formula  space group  case  theory  remark  result  experiment
monoclinic Bi1 In1 Te3  P2_1/m, No. 11  -  DFT-LDA  -  calculated Eg (direct) 0.267 eV  -
monoclinic ordered Cs0.5Rb0.5BiS2 (1 0 0) surface  C2, No. 5  film thickness 11.8 Å  HSE  -  calculated Eg (direct) 2.732 eV  -
monoclinic Ba1 F1 S1 (1 0 0) surface  C2/m, No. 12  film thickness 11.7 Å  r²SCAN  -  calculated Eg (direct) 2.532 eV  bulk Ba1 F1 S1 (C2/m): band gap = 2.7 eV (optical reflectance)
In2Te5(II)  C2/c, No. 15  sheet, 1 monolayer  HSE12  -  calculated Eg (direct) 2.158 eV  -
monoclinic C1 N2 Na2 (1 0 0) surface  C2/m, No. 12  film thickness 11.8 Å  r²SCAN  -  calculated Eg (direct) 3.197 eV  -
TlAlPo2  I4/mcm  (101) surface, 5.4 Å film  HSE12  -  calculated Eg (direct) 1.786 eV  -
orthorhombic Cu1 Na1 Te3 Zr1  Pnma, No. 62  -  GGA-PBEsol  doubtful: the gap is so narrow that the bands may be crossed or inverted  calculated Eg (direct) 0.071 eV  -
rhombohedral In1 S1  R-3m, No. 166  sheet, 2-layer  r2SCAN+D3(BJ)  -  calculated Eg (direct) 1.768 eV  bulk In1 S1 (β, orthorhombic): smallest direct gap = 2.58 eV
tetragonal Cs2 I4 Mg1 (1 0 0) surface  I4/mmm, No. 139  film thickness 8.7 Å  GGA-PBEsol  -  calculated Eg (direct) 2.913 eV  -
monoclinic Fe1 Sb1 Se1 (0 1 0) surface  P2_1/c, No. 14  film thickness 12.1 Å  GGA-PBEsol  -  calculated Eg (direct) 0.259 eV  -
triclinic F2 O3 Te2  P-1, No. 2  sheet, 2-layer  HISS+SOC  -  calculated Eg (direct) 5.516 eV  -
roterbärite (CuPdBiSe3)  -  (0 1 0) surface, film thickness 7.9 Å  HSE12  -  calculated Eg (direct) 1.200 eV  -
monoclinic ordered In0.25Al0.75P0.75As0.25 (0 1 0) surface  Cm, No. 8  film thickness 6.0 Å  HSE  -  calculated Eg (direct) 1.132 eV  -
orthorhombic Ca2 Cd1 Sb2 (0 0 1) surface  Pnma, No. 62  film thickness 8.7 Å  HSE03  -  calculated Eg (direct) 0.844 eV  -
monoclinic La1 P2 Sb1 (0 1 0) surface  Cm, No. 8  film thickness 4.0 Å  r²SCAN  doubtful: the cells may differ in a second way, such as a distortion that only some of them made, so their differences needn't come from the stated change  calculated Eg (direct) 0.644 eV  -
orthorhombic O2 Pd1 Rb2 (0 1 0) surface  Cmc2_1, No. 36  film thickness 11.2 Å  WC  -  calculated Eg (direct) 1.030 eV  -
trigonal Cs2 F6 Pb1  P-3m1, No. 164  -  HSEsol  -  calculated Eg (direct) 5.885 eV  -
rhombohedral Bi1 Br6 Cs1 Li2  R-3, No. 148  -  HISS  -  calculated Eg (direct) 4.572 eV; directionally averaged hole effective mass (harmonic mean) 2.725 m_0  -
monoclinic Rb2 Te5 (0 0 1) surface  C2/m, No. 12  film thickness 15.3 Å  r2SCAN+rVV10  -  calculated Eg (direct) 0.555 eV  -
monoclinic S4 Te1 Zr1  C2/m, No. 12  -  HSE06+D3  -  calculated Eg (direct) 1.496 eV  -
tetragonal Cu1 O1 S1 Sc1 (1 0 1) surface  P4/nmm, No. 129  film thickness 16.5 Å  DFT-LDA  -  calculated Eg (direct) 1.525 eV  -
tetragonal Cs1 Na1 Te1 (1 0 0) surface  P4/nmm, No. 129  film thickness 13.1 Å  r²SCAN  -  calculated Eg (direct) 2.328 eV  -
monoclinic Ga1 Rh1 Se3  P2_1/m, No. 11  -  r2SCAN+D3(BJ)  -  calculated Eg (direct) 1.020 eV  -
SnFBr  P21/m  -  HSEsol  -  calculated Eg (direct) 3.512 eV  -